## AlBN2 (R3m), +1% uniaxial strain along [0001]
PBEsol results
remark: without LO-TO splitting
highest phonon wavenumber at q = 0 (without LO–TO splitting): 1002 cm-1

## SrCdSi (P-6m2)
r2SCAN results
remark: without LO-TO splitting
highest phonon wavenumber at q = 0 (without LO–TO splitting): 272 cm-1

## CaGaGeH (P3m1)
PET-OMAD-S (machine-learned potential) results
remark: without LO-TO splitting
highest phonon wavenumber at q = 0 (without LO–TO splitting): 1177 cm-1

## Ti2Cd (I4/mmm, no. 139)
MACE-MPA-0 (machine-learned potential) results
remark: without LO-TO splitting
highest phonon wavenumber at q = 0 (without LO–TO splitting): 265 cm-1

## YCo2Si2 (I4/mmm)
PBEsol results
remark: without LO-TO splitting
highest phonon wavenumber at q = 0 (without LO–TO splitting): 416 cm-1

## silicon carbide (P-6m2, no. 187), (0001) biaxial strain, ε = -1%
rev-vdW-DF2 results
remark: without LO-TO splitting
highest phonon wavenumber at q = 0 (without LO–TO splitting): 1037 cm-1
experiment: unstrained SiC (3C (zinc blende), F-43m): highest zone-centre phonon 797.5 cm⁻¹ (292 K, FTIR reflectance)

## HfWCN (P3m1, no. 156)
MACE-MPA-0 (machine-learned potential) results
remark: without LO-TO splitting
highest phonon wavenumber at q = 0 (without LO–TO splitting): 433 cm-1

## D022 TaAl3 (I4/mmm)
PBEsol results
remark: without LO-TO splitting
highest phonon wavenumber at q = 0 (without LO–TO splitting): 360 cm-1

## WMoIrCu (Pmm2, no. 25)
PBEsol results
remark: without LO-TO splitting
highest phonon wavenumber at q = 0 (without LO–TO splitting): 244 cm-1

## ordered Zr0.5Ti0.5N (P-6m2, no. 187)
PBEsol results
remark: without LO-TO splitting
highest phonon wavenumber at q = 0 (without LO–TO splitting): 680 cm-1

## B2 MgAg (Pm-3m, no. 221), (001) biaxial strain, ε = +4.5%
EAM (force field) results
remark: without LO-TO splitting
highest phonon wavenumber at q = 0 (without LO–TO splitting): 239 cm-1

## aluminum arsenide, +4.5% uniaxial deformation along [001], cell otherwise fixed
PBEsol results
remark: without LO-TO splitting
highest phonon wavenumber at q = 0 (without LO–TO splitting): 337 cm-1
experiment: unstrained AlAs (zinc blende, F-43m): highest zone-centre phonon 363 cm⁻¹ (Raman)